r²SCAN+rVV10 run on trigonal Ba₃TeSe₂ in P3̄m1 finished: atomic volume = 38.3 Å³/atom
r²SCAN+rVV10 run on BaAu2SbAs in P21/m finished: atomic volume = 24.5 Å³/atom
r²SCAN run on AgCuCdCl4 in Imma finished: atomic volume = 22.8 Å³/atom
r²SCAN run on Sr3Pt3Ga in C2/m finished: atomic volume = 24.8 Å³/atom
r²SCAN run on orthorhombic Tm-Ni-Sn compound TmNiSn in Pnma finished: atomic volume = 19.5 Å³/atom
r²SCAN run on rhombohedral La-Au-In compound LaAu₄In₃ in R3̄m finished: atomic volume = 22.4 Å³/atom
r²SCAN+U run on rhombohedral cesium zinc neptunium fluoride (Cs₂Zn₃NpF₁₂) in R3̄m finished: atomic volume = 17.4 Å³/atom
r²SCAN+rVV10 run on K2P3 in Fmmm finished: atomic volume = 28.0 Å³/atom
r²SCAN+rVV10 run on orthorhombic C₁₀H₆F₃N in P2₁2₁2₁ finished: atomic volume = 10.0 Å³/atom
r²SCAN run on cubic cesium manganese hydride (Cs₃MnH₆) in Fm3̄m finished: atomic volume = 20.0 Å³/atom
r²SCAN run on tetragonal Ni-Cu-Al compound Ni₉CuAl₂ in P4/mmm finished: atomic volume = 10.9 Å³/atom
r²SCAN run on orthorhombic Cr-Co-Ru compound Cr₅Co₆Ru in Cmmm finished: atomic volume = 11.7 Å³/atom
r²SCAN+rVV10 run on Tl5At2Br3 in C2/m finished: atomic volume = 39.1 Å³/atom
r²SCAN run on rhombohedral K₂CdSe₂O₆ in R3̄m finished: atomic volume = 16.1 Å³/atom [experimental value: volume 16.14 Å³/atom (298 K, diffraction)]
r²SCAN+U+rVV10 run on monoclinic magnesium indium titanium chloride (MgInTiCl₆) in Cc finished: atomic volume = 27.0 Å³/atom
r²SCAN run on kagome Sn₂Fe₃ finished: atomic volume = 16.4 Å³/atom